Simulation summary

- InSc2Y3N6 [P4/mmm]: HSE12 calculated band gap 1.56 eV
- Sn2Ca2GeP [P4mm]: GGA-PBEsol compression modulus 43 GPa
- AlZn2La3 [P4/mmm]: GGA-PBEsol elastic modulus C33 70.65 GPa, elastic modulus C44 38.75 GPa, direction-averaged Drude plasma frequency 4.239 eV, bare in-plane plasma frequency ω_p,ab 4.095 eV, unscreened plasma frequency along c 4.514 eV, direction-averaged resistivity scaling figure of merit (ρ_0λ) 12.46 10⁻¹⁶ Ω m²
- Nb4SnGe5 [R3m]: r²SCAN D(E) averaged from about 0.2 eV below to about 0.2 eV above E_F 0.778 states/eV per atom
- Zn2NH [R-3m]: PET-OMAD-S (machine-learned potential) E_f 0.28 eV per atom
- Nb2TaTiC2 [P3m1]: PBEsol+DMFT largest long-lived d-shell local moment in the paramagnetic state 0.097 Bohr magnetons, maximum instantaneous local moment of a d shell 1.682 Bohr magnetons, quasiparticle mass enhancement 1.063
- Ag3PO4 [P-3m1]: r²SCAN calculated band gap 0.45 eV
- BaSi2 [P4332], -1.2% biaxial strain in the (001) plane: PET-OMat-S (machine-learned potential) average volume per atom 25.6 A^3/atom [measured: unstrained BaSi2 (P-3m1): volume 25.20 Å³/atom (diffraction)]